DFT results

Experimentally, unstrained TiCo2Sn (Fm-3m) has an ordered moment of 1.03 μB (for Co, Moment per Co). r²SCAN predicts that tetragonal TiCo2Sn in P4/mmm (-1% biaxial strain in the (001) plane) has a density of states within about 0.2 eV of the Fermi level of 0.199 states/eV per atom, a mean Fermi velocity of 5.601 10⁵ m/s, a spin polarisation near the Fermi level of 79.59 %, a largest spin moment on one atom of 1.274 μB, an energy relative to the unstrained cell of 2.593 meV/atom and a mean in-plane stress, positive in tension of -2.959 GPa.
LDA gives ScRhSnAl4 in P4/mmm a density of states within about 0.2 eV of the Fermi level of 0.332 states/eV per atom.
GGA-PBEsol gives Fe4Pd3 in I4/mmm (on the lattice of Fe4Co3) a density of states within about 0.2 eV of the Fermi level of 1.109 states/eV per atom, a spin polarisation near the Fermi level of -41.73 % and a largest spin moment on one atom of 2.765 μB.
r²SCAN+SOC gives rhombohedral LaPdCuCd in R3m (on the lattice of LaPdCuZn) a density of states within about 0.2 eV of the Fermi level of 0.551 states/eV per atom and a mean Fermi velocity of 5.277 10⁵ m/s.
r²SCAN predicts that monoclinic Ga3Al2N3Sb2 in Cm has a density of states within about 0.2 eV of the Fermi level of 0.094 states/eV per atom.
MS-PBEl predicts that HfZrCoSi2 in C2/m has a density of states within about 0.2 eV of the Fermi level of 0.662 states/eV per atom.
r²SCAN predicts that orthorhombic Nb6MoOs in Pmmm has a density of states within about 0.2 eV of the Fermi level of 0.631 states/eV per atom.
LDA gives monoclinic HfZr2NiSi4 in Pm (-2.25% biaxial strain in the (010) plane, other dimensions held) a density of states within about 0.2 eV of the Fermi level of 0.509 states/eV per atom.
GGA-PBEsol gives rhombohedral Pt3Te2 in R32 (+0.75% biaxial strain in the (11-20) plane) a density of states within about 0.2 eV of the Fermi level of 0.313 states/eV per atom, an energy relative to the unstrained cell of 1.158 meV/atom and a mean in-plane stress, positive in tension of 1.212 GPa.
HSE gives tetragonal NiAuIn4 in P4/mmm a density of states within about 0.2 eV of the Fermi level of 0.283 states/eV per atom.
r²SCAN predicts that tetragonal SrAu2Ga2 in P4/nmm has a density of states within about 0.2 eV of the Fermi level of 0.404 states/eV per atom.
r²SCAN+D3(BJ) gives ReSeTe in P63mc a density of states within about 0.2 eV of the Fermi level of 0.856 states/eV per atom.
SG4 predicts that rhombohedral Nb2Hf2C3 in R3m has a density of states within about 0.2 eV of the Fermi level of 0.408 states/eV per atom.
r²SCAN predicts that L12-ordered Cu3Ag has a density of states within about 0.2 eV of the Fermi level of 0.325 states/eV per atom and a mean Fermi velocity of 9.392 10⁵ m/s.
GGA-PBEsol gives hexagonal Ag3InSn2 in P6/mmm a density of states within about 0.2 eV of the Fermi level of 0.348 states/eV per atom, a shear modulus (Hill average) of 17.22 GPa, a Young's modulus (Hill average) of 47.73 GPa, an elastic constant C11 of 105.0 GPa, an elastic constant C12 of 59.80 GPa and an elastic constant C13 of 51.47 GPa.
PBEsol+SOC predicts that tetragonal MnNi2Co in I4/mmm has a density of states within about 0.2 eV of the Fermi level of 1.374 states/eV per atom, a largest spin moment on one atom of 2.582 μB and a largest orbital moment on one atom, in size of 0.054 μB.
HSE predicts that hexagonal DyCo3B2 in P6/mmm (remark: doubtful) has a density of states within about 0.2 eV of the Fermi level of 0.184 states/eV per atom.
r²SCAN+rVV10 gives tetragonal LiTiPb2O6 in I4/m a density of states within about 0.2 eV of the Fermi level of 0.297 states/eV per atom.
HSE predicts that tetragonal RhPt5Ni4 in P4/mmm (remark: doubtful) has a density of states within about 0.2 eV of the Fermi level of 0.339 states/eV per atom.
GGA-PBEsol predicts that tetragonal YZr2Co2 in I4/mmm has a density of states within about 0.2 eV of the Fermi level of 0.712 states/eV per atom.
GGA-PBEsol predicts that tetragonal Sc4BSb2 in I4/mmm has a density of states within about 0.2 eV of the Fermi level of 0.688 states/eV per atom.
r²SCAN+D3(BJ) predicts that orthorhombic PtCuF4 in Immm (+3% uniaxial strain along [100], other dimensions held) has a density of states within about 0.2 eV of the Fermi level of 0.260 states/eV per atom, a spin polarisation near the Fermi level of -78.69 % and a largest spin moment on one atom of 0.588 μB.
LDA gives tetragonal CaCr2In4 in I4/mmm (remark: not the ground state) a density of states within about 0.2 eV of the Fermi level of 0.684 states/eV per atom, a spin polarisation near the Fermi level of -21.03 % and a largest spin moment on one atom of 3.310 μB.
r²SCAN predicts that tetragonal Mg6ZnAl in P4/mmm has a density of states within about 0.2 eV of the Fermi level of 0.364 states/eV per atom.